Calculated properties

## NiO [No. 166], point defect Au<sub>Ni</sub>, 1 in 14
HSE06 hybrid DFT results
calculated widest gap near the Fermi level: 1.990 eV
calculated gap between filled and empty levels: 0.000 eV
net spin moment of the cell: 1 μB
largest spin moment on one atom: 1.651 μB
experiment: undoped NiO (R-3m): band gap 3.5 eV (4 K, optical reflectivity)

## Nb<sub>3</sub>W [No. 225], point defect Mo<sub>W</sub>, 1 in 8
DFT (PBE) results
density of states within about 0.4 eV of the Fermi level: 1.038 states/eV per atom